DFT results

crystal	space group	case	functional	remark	result	lab value
rhombohedral AlCuF6	R-3, No. 148	neutral vacant Cu site (VCu), 32-atom supercell, referenced to the pure elements	r2SCAN	-	formation energy 10.33 eV	-
monoclinic ordered BiSbSe0.5Te2.5	P2/m, No. 10	-	r²SCAN+D4	-	formation energy -0.23 eV/atom	-
hexagonal Ru2B3	P6_3/mmc, No. 194	-	HSE06	-	density of states within about 0.4 eV of the Fermi level 0.145 states/eV per atom	-
rhombohedral Ni2Co3	R-3m, No. 166	-	MEAM (force field)	-	volume 11.0 Å³/atom	-
monoclinic WNb2S6	C2/m, No. 12	free-standing 2D crystal, 2 layers thick	r²SCAN+D3(BJ)	-	cleavage energy 0.48 J/m2	-
monoclinic Mo2V6Nb (001) surface	C2/m, No. 12	8.7 Å thin film	r²SCAN+D3(BJ)-ATM+SOC	-	work function 3.71 eV	-
orthorhombic Sn2Ge3C (100) surface	Imm2, No. 44	9.7 Å thin film	LDA	doubtful: the gap is so narrow that the bands may be crossed or inverted	calculated smallest direct gap 0.034 eV	-
double perovskite PtCoLa2O6	-	-	r2SCAN	-	shear modulus (Hill average) 50.00 GPa; Young's modulus (Hill average) 136.7 GPa; largest spin moment on one atom 2.550 μB; Poisson's ratio (Hill average) 0.367; longitudinal speed of sound in a polycrystal 5.353 km/s; transverse speed of sound in a polycrystal 2.454 km/s	ordered moment 2.8 μB (monoclinic double perovskite, for Co, 12 K, neutron powder diffraction)
InAlSe2	Cc	-	HISS	-	calculated band gap 1.27 eV	-
monoclinic ordered Hg0.5Zn0.5Te	P2, No. 3	-	HSE06	-	calculated widest gap near the Fermi level 0.952 eV; calculated gap between filled and empty levels 0.952 eV	-
cubic SnCoRuMn (110) surface	F-43m, No. 216	8.6 Å thin film	PBEsol	-	density of states within about 0.2 eV of the Fermi level 1.034 states/eV per atom; spin polarisation near the Fermi level 32.21 %; largest spin moment on one atom 3.360 μB	-
phi-AgIn2	I4/mcm	Au substituting for Ag, 1 in 8	r2SCAN	-	density of states within about 0.4 eV of the Fermi level 0.367 states/eV per atom	-
BiAlO3	P4mm	Ge substituting for Bi, 1 in 8	PET-OMat-S (machine-learned potential)	-	substitution energy 0.90 eV	-
K2AlF6	P-3m1	(11-20) surface, 11.2 Å film	HISS	doubtful: it includes the strain energy of another functional's geometry	surface energy 0.21 J/m2	-
tetragonal CuAg5	P4/mmm, No. 123	neutral vacant Cu site (VCu), 24 atoms per supercell	r2SCAN	-	density of states within about 0.4 eV of the Fermi level 0.269 states/eV per atom	-
tetragonal AgCoHf4 (110) surface	P4/mmm, No. 123	6.7 Å thin film	r2SCAN	doubtful	work function 3.98 eV	-
rhombohedral Au4PdIr3La8	R-3m, No. 166	neutral Pd-on-Au antisite defect (PdAu) (site 1 of 2), 32-atom supercell, referenced to the pure elements	HSE06	doubtful: it includes the strain energy of another functional's geometry	formation energy -0.24 eV	-
hexagonal SnSc2N (11-20) surface	P6_3/mmc, No. 194	4.9 Å thin film	LDA	doubtful: it includes the strain energy of another functional's geometry	surface energy 1.74 J/m2	-
tetragonal ordered MgS0.75Te0.125Se0.125	I-42m, No. 121	-	HLE16	-	mean electronic relative permittivity 3.469; onset of strong absorption (10 per μm) 5.219 eV; reflectance at 589 nm 10.44 %; refractive index at 589 nm 1.955; extinction coefficient at 589 nm 0.000; refractive index at 193 nm 2.845	-
tetragonal Au6Pd	P4/mmm, No. 123	Hg-on-Au substitution (HgAu) (10-fold site), on 1 of 24 sublattice sites	MGGAC	-	density of states within about 0.4 eV of the Fermi level 0.267 states/eV per atom	-
monoclinic Sn2Au5Sb2 (010) surface	C2/m, No. 12	8.9 Å thin film	N12	-	calculated band gap 0.00 eV	-
Ce2CoNiN	P4/mmm	-	PBEsol	-	lattice constant a 4.839 Å; lattice constant c 3.567 Å; density 8.186 g/cm³; mean distance to the nearest neighbour 2.283 Å; mean distance from Ce to its 2 nearest neighbours 2.420 Å	-
anti-CdI2-type Ti2O	P-3m1	Nb substituting for Ti, 1 in 18	PBEsol	-	substitution energy 1.08 eV	-
Mg6S5Se	C2/m	(010) surface, 5.5 Å film	r²SCAN+D3(BJ)	-	electron affinity 3.64 eV	-
Sc7InN8	Pmmm	-	HSE06	-	calculated widest gap near the Fermi level 1.303 eV; calculated gap between filled and empty levels 1.303 eV	-
TiNbWAl	F-43m	(110) surface, 9.0 Å film	LDA	-	density of states within about 0.2 eV of the Fermi level 0.780 states/eV per atom	-
HfZr4N5	I4/mmm	Ti substituting for Zr (site 1 of 2), 25% Ti	BLYP	-	density of states within about 0.4 eV of the Fermi level 0.397 states/eV per atom	-
Cs2Au2SnS4	C2/c	Ga substituting for Sn, 1 in 4	HSE06	-	lattice constant a 6.183 Å; lattice constant b 25.88 Å; lattice constant c 7.965 Å; mean distance from the doped site to its 4 nearest neighbours 2.296 Å; change in volume per atom 0.053 %	-
orthorhombic WTi5Ge2Si2 (010) surface	Cmmm, No. 65	8.7 Å thin film	optB88-vdW	-	work function 3.88 eV	-
monoclinic ZnCd5S5Te	Cm, No. 8	As-on-S substitution (AsS) (site 3 of 5), on 1 of 15 sublattice sites	LDA	-	calculated widest gap near the Fermi level 0.445 eV; calculated gap between filled and empty levels 0.000 eV	-
tetragonal GaNi5Se2	I4/mmm, No. 139	free-standing 2D crystal, 1 ML	r²SCAN+rVV10	-	density of states within about 0.2 eV of the Fermi level 0.468 states/eV per atom	-
hexagonal ScRbTe2 (11-20) surface	P6_3/mmc, No. 194	6.4 Å thin film	GAM	doubtful: it includes the strain energy of another functional's geometry	surface energy 0.26 J/m2	-